First-principles data

When Mo1 N4 Zr4 [I4/m, No. 87] ((001) plane strained biaxially by -1.5%) is calculated with DFT-LDA, the density of states within about 0.2 eV of the Fermi level is 0.212 states/eV per atom.
When Mo3 Ru7 [P-6m2, No. 187] (lattice parameters set to Ru₇Co₃ values) is calculated with SOGGA, the theoretical band gap is 0.00 eV.
We ran GGA-PBEsol on Ca1 F4 Sr1 [P4/mmm, No. 123] ((001)-plane biaxial strain: -3%, cell clamped out of plane) and found that its mean electron mass is 0.58 electron masses.
We ran PET-OMat-S+D3(BJ) (machine-learned potential) on beta-HgS [F-43m] and found that its volume is 25.9 Å³ per atom. Experiment gives it a volume of 25.05 Å³/atom (diffraction).
We ran HSE on Mg1 S4 Te1 Zn4 [Imm2, No. 44] and found that its volume is 22.2 Å³ per atom.
When Hg1 Mg2 S4 Zn1 [Cm, No. 8] (lattice parameters set to Cd₂HgZnS₄ values) is calculated with HSE, the theoretical smallest direct gap is 2.208 eV.
When CdTa2O6 [P42/mnm] (on the lattice of ZnTa2O6) is calculated with HSE, the theoretical band gap is 4.54 eV.
We ran GGA-PBEsol on Al1 La1 O6 P2 [R-3m, No. 166] (remark: doubtful) and found that its hole mass (harmonic mean over directions) is 1.825 m_e.
When Cd1 O2 Se2 Sr2 Zn1 [P3m1, No. 156] is calculated with GGA-PBEsol, the hole mass (harmonic mean over directions) is 0.413 m_e, the shear modulus (Hill average) is 26.45 GPa, the Young's modulus (Hill average) is 69.09 GPa, the elastic constant C11 is 102.7 GPa and the elastic constant C12 is 48.95 GPa.
We ran PET-OMat-S (machine-learned potential) on Fe4 Ga1 N2 Zn1 [P-6m2, No. 187] (remark: doubtful: it relaxed to a cell whose proportions differ from the given one's by over 8%) and found that its lowest optical phonon at the zone centre (negative if imaginary) is 74.30 cm⁻¹.
When Ag2CuPS4 [I-42m] is calculated with r²SCAN, the onset of strong absorption (10 per μm) is 2.045 eV, the reflectance at 589 nm is 30.46 %, the refractive index at 589 nm is 3.358, the extinction coefficient at 589 nm is 0.568, the refractive index at 193 nm is 2.183 and the extinction coefficient at 193 nm is 1.442.
When Ir1 Ru3 Zr2 [R-3m, No. 166] ((0001) plane strained biaxially by -0.75%) is calculated with rMS-RPBEl, the energy relative to the unstrained cell is 2.521 meV/atom and the mean in-plane stress, positive in tension is -3.178 GPa.
We ran PET-OMat-S (machine-learned potential) on Al5 Co1 Cu2 Ni2 [P4mm, No. 99] (remark: without LO-TO splitting) and found that its top optical phonon is 386 cm⁻¹.
When As4 Ca3 In2 [C2/m, No. 12] is calculated with HISS+SOC, the theoretical band gap is 1.05 eV.
When Ge2 Se1 Te1 [Cm, No. 8] is calculated with mBJ, the theoretical band gap is 0.79 eV.
We ran MS-PBEl on CdGaPTe [R3m] and found that its density of states within about 0.2 eV of the Fermi level is 0.052 states/eV per atom.